Task: estimate the PBEsol result for trigonal B2NP in P3m1 (remark: without LO-TO splitting).
Answer: ω_max(Γ) 962 cm^-1

Q: What does LDA give for orthorhombic Ga2SrSe4 in Cccm (+2.4% biaxial strain in the (010) plane, other dimensions held)?
A: The calculated VBM–CBM gap is 1.89 eV.

Q: What does PBE give for hexagonal ReFe2 in P63/mmc?
A: The cell volume per atom is 11.8 A^3/atom.

Q: What does r2SCAN give for V2InC in P63/mmc (-1.5% biaxial strain in the (0001) plane)?
A: The cell volume per atom is 13.0 A^3/atom.

Task: estimate the PBE result for monoclinic GeSiO4 in P21 (at 3 GPa).
Answer: effective mass of electrons 0.52 mₑ

Q: What does PET-OMat-S (machine-learned potential) give for γ-P3N5?
A: The cell volume per atom is 9.7 A^3/atom.
When P3N5 (Imm2) is measured, the volume is 9.25 Å³/atom (diffraction).

Task: estimate the PBE result for orthorhombic GaLiAsCl in I212121 (at 6 GPa).
Answer: first-shell As bond distance (max.) 2.555 angstrom and ΔV/V -15.75 %

Task: estimate the PBEsol result for an ultrathin sheet of Sn2VS6 (+2% biaxial strain in its plane).
Answer: electron work function 6.07 eV

Task: estimate the LDA result for cubic Bi2Cs in Fd-3m.
Answer: formation energy -0.44 eV per atom

Task: estimate the PBEsol result for perovskite MgKF3 (+1.5% uniaxial strain along [110]) (remark: without LO-TO splitting).
Answer: ω_max(Γ) 478 cm^-1
Experiment gives unstrained MgKF3 (Pm-3m) a highest zone-centre phonon of 456.7 cm⁻¹ (single crystal, infrared reflectivity at room temperature).

Q: What does rev-vdW-DF2 give for rhombohedral HgPbSSe in R3m?
A: The ρ is 6.692 g cm⁻³, the mean distance to the closest neighbouring atom is 2.703 angstrom, the cell length a is 4.265 angstrom, the lattice constant c is 24.52 angstrom and the Hg-site bond length averaged over the 4 nearest neighbours is 2.623 angstrom.

Q: What does PBE give for rhombohedral Fe2BiLaO6 in R3 (-4.5% biaxial strain in the (11-20) plane)?
A: The largest local magnetic moment (spin contribution) is 3.599 μB, the strain energy is 32.50 meV atom⁻¹ and the average in-plane stress (tensile positive) is -9.727 GPa.